DFT results

LDA predicts that BeCd4Se2Te3 (Cm) (+2% [001] uniaxial strain, lateral dimensions fixed) has a computed Eg of 0.34 eV.
When AlTaO4 (C2/m) at ambient pressure is measured, the volume is 11.73 Å³/atom (diffraction). PET-OMat-S (machine-learned potential) gives AlTaO4 (Cmc21) (at 5 GPa) a V/N of 11.8 Å³/atom.
GGA-PBEsol gives BaSnO2S (P4/mmm) (at 8 GPa) a relative volume variation of -6.748 %.
Experimentally, unstrained NaSbO3 (R-3) has a refractive index of 1.75 (powder, commercial grade, about 95% pure) and a size of the birefringence of 0.21 (at 589 nm, optically negative, rotary compensator). GGA-PBEsol gives ilmenite sodium antimonate ((0001)-plane biaxial strain: -0.5%) a minimum optical phonon frequency ω_min at the Γ point (imaginary modes negative) of 151.4 1/cm, a direction-averaged optical dielectric constant of 3.288, an orientationally averaged refractive index in the long-wavelength limit of 1.813 and a birefringence (ne − no) of -0.221.